Q: What does HSE06 give for vacancy-ordered double perovskite Cs₂TeI₆?
A: The theoretical smallest direct gap is 2.185 eV.

Q: What does rSCAN give for LiCaHSnO₄ (P2₁)?
A: The theoretical smallest direct gap is 3.294 eV.

Task: estimate the PBE+D3(BJ) result for tungsten molybdenum selenide (WMoSe₄) (P-6m2) (+1.2% (0001) biaxial strain).
Answer: theoretical smallest direct gap 1.212 eV
Experimentally, unstrained WMoSe4 (alloy, P63/mmc) has a smallest direct gap of 1.56 eV (optical absorption at room temperature).

Q: What does PBE give for barium strontium tin oxide (Ba₂SrSn₃O₉) (P-3m1)?
A: The theoretical smallest direct gap is 0.755 eV.